Computed values

Ba4Mo3O10 (I4/mmm)
functional: r²SCAN
net moment: 0.0 μB per atom

orthorhombic Ag1 As1 Na2 (Cmme, No. 67)
functional: r2SCAN+rVV10
volume: 23 Å³ per atom
lab value: Ag1 As1 Na2 (C2221): volume 22.60 Å³/atom (diffraction)

monoclinic Cl5 Cu1 Na4 (P21/m, No. 11)
functional: r2SCANh
energy of formation: -1.8 eV per atom

hexagonal ordered GaSb0.75As0.25 (P63mc, No. 186)
functional: r2SCAN+rVV10
volume: 27 Å³ per atom

Cu2HgSiTe3Se (Cm)
functional: the study of doping limits (r2SCAN+rVV10, against HSE06's band edges)
n-type doping limit below the conduction-band bottom: 0.30 eV
p-type doping limit above the valence-band top: -0.16 eV

hexagonal Mo1 Po1 Te1 (P63mc, No. 186)
functional: optB86b-vdW
volume: 26 Å³ per atom

Ta19Nb4Pb2 (P4/mmm)
functional: r2SCAN, for its lowest face
surface energy: 0.36 J/m²
work function: 4.16 eV

tetragonal Al2 Ba1 In2 (I4/mmm, No. 139)
functional: r2SCAN+rVV10
theoretical band gap: 0.0 eV

orthorhombic Cr2 Ni5 O8 (Immm, No. 71)
functional: r2SCAN+U
density: 6.06 g/cm³
energy above competing phases: 56 meV/atom

Ir2Te3Se3 (P21)
functional: r2SCAN+rVV10
energy of formation: -0.3 eV per atom

hexagonal B2 Si1 Ti2 (P63/mmc, No. 194)
functional: r²SCAN
net moment: 0.0 μB per atom

tetragonal Ba4 F2 Nb10 O17 Ti2 (0 0 1) surface (I4/mmm, No. 139)
functional: r²SCAN
work function: 2.1 eV